- γ-Mg2GeO4, start: r²SCAN: GW (G0W0 from r²SCAN) calculated band-gap energy 6.58 eV [experiment: Mg2GeO4 (spinel, Fd-3m): optical gap = 5.1 eV (film, spectroscopic ellipsometry)]
- La5NiSnAs [Fmmm]: r2SCAN calculated band-gap energy 0.00 eV
- Sr2AuTaO6 [I4/m]: HSE06 calculated band-gap energy 2.08 eV
- CuBe3 [P6_3/mmc]: r2SCAN calculated band-gap energy 0.00 eV
- RbGdZnSe3 [Cmcm]: r²SCAN+rVV10 calculated band-gap energy 2.55 eV
- MgCdS2 [Pna2_1]: HSE06 calculated band-gap energy 3.37 eV
- Mn3O2F2 [C2/m]: HSE06 calculated band-gap energy 1.51 eV
- Cs4PtCN2 [P4/mmm], no spin: r2SCAN calculated band-gap energy 0.84 eV
- ThTaN3 [R3c]: HSE06 calculated band-gap energy 2.86 eV
- Tl2WSe4 [Pnma]: HSE06 calculated band-gap energy 2.13 eV
- CaRhO3 [Cmcm]: r²SCANh calculated band-gap energy 1.02 eV
- CuBS2 [I-42d]: HSE06 calculated band-gap energy 2.75 eV [experiment: band gap = 3.61 eV (powder, UV-Vis diffuse reflectance)]
- Ir2B [Fm-3m]: r2SCAN calculated band-gap energy 0.00 eV
- LiGaSi2O6 [C2/c]: HSE06 calculated band-gap energy 6.52 eV
- AgCd2GaS4 [Pmn21]: DD-RSH-CAM with spin-orbit coupling calculated band-gap energy 2.81 eV [experiment: optical gap = 2.15 eV (orthorhombic, 300 K)]
- TlSe-type TlInS2: DD-r²SCANH with spin-orbit coupling calculated band-gap energy 1.56 eV [experiment: TlInS2 (C2/c): band gap = 2.2 eV (indirect)]